Simulation summary

## trigonal OsMnBaO<sub>6</sub> (P312)
DFT (PBEsol) results
volume per atom: 14.1 Å3/atom

## α-Pd<sub>3</sub>Nb, under biaxial strain of -2.4% in the (001) plane
DFT-LDA results
volume per atom: 14.3 Å3/atom
measured: unstrained Pd3Nb (I4/mmm): volume 14.90 Å³/atom (diffraction)

## tetragonal CO<sub>2</sub> (carbon dioxide) (P4<sub>2</sub>/mnm), P = 1 GPa
rVV10 results
volume per atom: 12.9 Å3/atom
measured: CO2 (Pa-3) at ambient pressure: volume 14.82 Å³/atom (150 K, diffraction)

## cubic TiHfYKO<sub>6</sub> (F-43m), P = 8 GPa
DFT (r2SCAN) results
volume per atom: 12.1 Å3/atom

## hexagonal Ti (titanium) (P6/mmm), under uniaxial strain of -0.5% in the [0001] direction
DFT (r2SCAN) results
volume per atom: 17.0 Å3/atom
measured: unstrained Ti (P63/mmc): volume 17.64 Å³/atom (diffraction)

## hexagonal Hf<sub>7</sub>P<sub>3</sub> (P6<sub>3</sub>mc)
DFT (r2SCAN) results
volume per atom: 18.6 Å3/atom

## K2AlF6 (P-3m1), at 10 GPa
OFR2 results
volume per atom: 11.3 Å3/atom

## orthorhombic RuNiIr<sub>6</sub> (Cmmm), under biaxial strain of +2.4% in the (001) plane
DFT (r2SCAN) results
volume per atom: 14.3 Å3/atom

## B2 RuAl (Pm-3m), +0.8% biaxial strain in the (110) plane
MACE-MPA-0 (machine-learned potential) results
volume per atom: 13.8 Å3/atom
measured: unstrained RuAl (Pm-3m): volume 13.39 Å³/atom (diffraction)

## orthorhombic ZnMg<sub>5</sub> (Pmma)
HSE12s results
volume per atom: 21.6 Å3/atom

## monoclinic AgCo<sub>4</sub>Cu<sub>3</sub> (Cm)
DFT (PBEsol) results
volume per atom: 11.6 Å3/atom

## rhombohedral Fe<sub>3</sub>Y (R-3m)
DFT (r2SCAN) results
volume per atom: 15.7 Å3/atom

## monoclinic NiOF<sub>3</sub> (C2/m)
r²SCAN+rVV10 results
volume per atom: 12.1 Å3/atom

## cubic PtPdTa<sub>6</sub> (Pm-3)
OFR2 results
volume per atom: 17.0 Å3/atom

## cadmium gallium oxide spinel, P = 4 GPa
PET-MAD-S 1.6+D3(BJ) (machine-learned potential) results
volume per atom: 11.1 Å3/atom

## trigonal Zn<sub>5</sub>PbSe<sub>4</sub>Te<sub>2</sub> (P3m1)
PET-OMat-S (machine-learned potential) results
volume per atom: 28.0 Å3/atom